According to LDA, rhombohedral ScGeSe<sub>3</sub> (No. 148) has a mean atomic volume of 23.5 A^3/atom.
According to r2SCAN, cubic intermetallic ZrTa<sub>2</sub> (No. 227) has a mean atomic volume of 20.2 A^3/atom.
As measured, CdTe (F-43m) has a volume of 34.01 Å³/atom (diffraction). At the AM05 level, cinnabar CdTe shows a mean atomic volume of 30.9 A^3/atom.
According to SevenNet-0 (machine-learned potential), orthorhombic BaN<sub>6</sub> (barium nitride) (No. 70) has a mean atomic volume of 18.3 A^3/atom.